Computed values

HSE06+BSE run on C3H5NSe2 in P-1 finished: lowest direct exciton binding energy = 1.601 eV, lowest optically allowed excitonic transition energy = 2.709 eV
v2-sregTM run on VSe in P6₃/mmc, (101̄0) plane strained biaxially by +1.2% (remark: not the ground state) finished: net magnetic moment μ = 1.4 Bohr magnetons per atom
HSE03 run on LuAg₄ in I4/m finished: V/N = 19 Å³ per atom; vs measured: volume = 18.50 Å³/atom (diffraction)
r2SCAN+SOC run on ZrRhPdAg in Pmmm finished: density of states N(E) averaged over approximately EF ± 0.2 eV = 0.203 states/eV per atom
LDA run on UFe2In in Fm-3m finished: V/N = 15 Å³ per atom
SevenNet-l3i5 (machine-learned potential) run on BaCu₂O₂ in I4₁/amd, +1% [001] uniaxial strain finished: V/N = 17 Å³ per atom; vs measured: unstrained BaCu2O2 (I41/amd): volume = 16.48 Å³/atom (diffraction)
PBEsol run on 8H-ZnS in P6₃mc, initial space group P63mc finished: V/N = 19 Å³ per atom; vs measured: volume = 19.71 Å³/atom (8-layer polytype, diffraction)
Stillinger-Weber (force field) run on Cd₄SSe₂Te in P4̄m2 finished: lowest zone-centre optic mode frequency (negative when imaginary) = 61.85 cm-1